compound; space group; case; method; V/N [A^3/atom]; measured
ScInSnAl; No. 47; -; DFT-r2SCAN; 21; -
L21 LuCu₂In; -; -; DFT-HSE06; 18; volume 17.24 Å³/atom (diffraction)
CoPdCu₂N; No. 123; -3% biaxial strain in the (001) plane; DFT-PBEsol; 11; -
FePd2Cu; P4/mmm; +1.5% uniaxial strain along [001]; DFT-r2SCAN; 14; -
Ta₂AsP; No. 44; -; DFT-r2SCAN; 17; -
Ru₅Ni; No. 187; at 5 GPa; DFT-r2SCAN; 13; -
MgTe; No. 225; at 2 GPa; SCAN; 25; MgTe (P63mc) at ambient pressure: volume 33.00 Å³/atom (diffraction)
Ga₂TeS; No. 186; +0.8% biaxial strain in the (0001) plane; DFT (LDA); 25; -
Cd₂Hg₂ZnS₅; No. 119; -; DFT-HSE06; 24; -
Al₄TeSeS₂; No. 160; at 2 GPa; HSE06+D3(BJ); 22; -
Nb4TaC2N3; P-6m2; -; mBEEF; 11; -
YCuPdIn; No. 216; -; BEEF-vdW; 20; -
Bi4Se3O4; Amm2; -; DFT (LDA); 19; -
SrPtO₃; No. 74; -; DFT-HSE06; 12; -
CsRbLiInH6; P3m1; +0.8% biaxial strain in the (0001) plane; DFT-PBEsol; 17; -
Cs₃TlF₄; No. 160; -1% biaxial strain in the (0001) plane; DFT-PBEsol; 26; -
Ga₈TeSe₇; No. 156; +0.75% uniaxial strain along [11-20]; PET-MAD-S 1.6+D3(BJ) (machine-learned potential); 25; -
Cd₂Ag₃; No. 71; -; DFT-HSE06; 19; -
LaGa₂; No. 227; -; optB88-vdW; 22; LaGa2 (P6/mmm): volume 23.72 Å³/atom (293 K, diffraction)
TaAgAl; No. 74; -; DFT-HSE06; 16; -
PdPt₅; No. 12; -; DFT (LDA); 15; -
hexagonal InGaO₃; -; -; PET-OMat-S (machine-learned potential); 12; volume 11.42 Å³/atom (diffraction)
CsKSe; No. 129; -; DFT-r2SCAN; 40; -
SrAl₂Ge₂O₈; No. 147; -; rigid-ion Morse (force field); 14; -